Computed values

Task: estimate the PET-OMat-S (machine-learned potential) result for Sn3PbS4 (Cmmm).
Answer: ω_max(Γ) of the simulation cell 224.3 1/cm

Task: estimate the r2SCAN+rVV10 result for CaSr2Br6 (R-3m).
Answer: lowest optical phonon frequency at Γ (imaginary shown as negative) 18.21 1/cm

Task: estimate the GGA-PBEsol result for Ga2ScAsS3 (Cm).
Answer: V/N 24.1 Å3/atom

Task: estimate the PET-OMat-S (machine-learned potential) result for Pb2Sn2Se2STe (Cm) (+2% biaxial strain in the (001) plane).
Answer: V/N 30.2 Å3/atom

Q: What does GGA-PBEsol give for AgScSe2 (P-3m1) (remark: without LO-TO splitting)?
A: The highest phonon wavenumber at q = 0 (without LO–TO splitting) is 260 1/cm.

Q: What does OFR2 give for NiCo7Ti4 (P2/m) (at 20 GPa)?
A: The electronic DOS in a window of about ±0.4 eV centered on the Fermi energy is 1.229 states/eV per atom.

Task: estimate the r2SCANh result for NbZr2YO8 (I-4) (constrained to the LaZr2NbO8 lattice).
Answer: calculated Eg^dir 4.956 eV

Q: What does r²SCAN give for Zn2HgCdS4 (P-42m)?
A: The lowest optical phonon frequency at Γ (imaginary shown as negative) is 41.38 1/cm.

Q: What does GGA-PBEsol give for Zn3CdSeTe3 (R3m) (at 8 GPa)?
A: The calculated Eg^dir is 1.210 eV.

Q: What does OFR2 give for Zr2CO (R-3m) (uniaxial [0001] strain of +1%, laterally clamped)?
A: The electronic DOS in a window of about ±0.2 eV centered on the Fermi energy is 0.304 states/eV per atom, the average Fermi velocity is 6.496 10⁵ m/s, the ΔE vs. the undeformed cell is 0.994 meV atom⁻¹ and the axial stress under uniaxial loading (tensile positive) is 3.162 GPa.

Q: What does PBEsol+D3(BJ) give for Ca3AsIBr2 (P4/mmm)?
A: The mean high-frequency relative permittivity is 5.500 and the zero-frequency electronic refractive index (directional average) is 2.345.

Q: What does HSE give for AlCo2Si (Fm-3m) ((110) biaxial strain, ε∥ = +1.6%, ε⊥ = 0) (remark: without LO-TO splitting)?
A: The highest phonon wavenumber at q = 0 (without LO–TO splitting) is 362 1/cm.

Q: What does GGA-PBEsol give for Ag4Mg2Ca (I4/mmm) (remark: doubtful)?
A: The electronic DOS in a window of about ±0.2 eV centered on the Fermi energy is 0.344 states/eV per atom.

Q: What does MACE-MPA-0+D3(BJ) (machine-learned potential) give for cinnabar-type HgSe ((11-20) biaxial strain, ε = +3%)?
A: The V/N is 27.3 Å3/atom.
As measured, unstrained HgSe (F-43m) has a volume of 28.07 Å³/atom (diffraction).

Q: What does HSE give for Mg3Te2S (Cc) ((001) biaxial strain, ε = -0.75%)?
A: The calculated band-gap energy is 3.23 eV.

Q: What does SevenNet-l3i5 (machine-learned potential) give for 10H-SiC (P3m1)?
A: The V/N is 10.5 Å3/atom.
When it is measured, the volume is 10.34 Å³/atom (diffraction).

Q: What does HSE12s+SOC give for Cd4ZnBeSe6 (Cm) (constrained to the BeZnCd4S6 lattice)?
A: The calculated band-gap energy is 2.45 eV.

Task: estimate the r²SCAN result for Ag2Li2SeS (Pm).
Answer: mass density 4.980 g/cc, mean distance to the closest neighbouring atom 2.506 Å, mean interatomic distance between sulfur and its 7 nearest neighbouring atoms 2.521 Å and mean interatomic distance between selenium and its 7 nearest neighbouring atoms 2.604 Å

Task: estimate the r²SCAN result for ZrMgSiO5 (Cc).
Answer: mean bond length between the Zr site and its 6 nearest neighbours 2.097 Å

Q: What does GGA-PBEsol give for Mo4B2SnGe (P-6m2)?
A: The lowest optical phonon frequency at Γ (imaginary shown as negative) is 91.24 1/cm, the ρph(300 K) in the ab plane is 22.37 μΩ·cm, the ρph(300 K) along c is 56.57 μΩ·cm, the λep is 0.453 and the electronic mean free path at T = 300 K is 5.287 nm.

Q: What does r²SCAN give for β-Ge3N4 (P63/m) (-2% biaxial strain in the (10-10) plane)?
A: The ΔE vs. the undeformed cell is 11.68 meV atom⁻¹ and the average of the two in-plane principal stresses (tension taken as positive) is -7.727 GPa.

Task: estimate the GGA-PBEsol result for PdZr2Si2 (Immm).
Answer: bulk elastic modulus 165 GPa

Task: estimate the PET-OMAD-S (machine-learned potential) result for Hf3CN2 (Immm) (remark: without LO-TO splitting).
Answer: highest phonon wavenumber at q = 0 (without LO–TO splitting) 628 1/cm

Task: estimate the HSE result for GaAl2BP4 (R3m) (+2.4% biaxial strain in the (0001) plane).
Answer: calculated Eg^dir 1.565 eV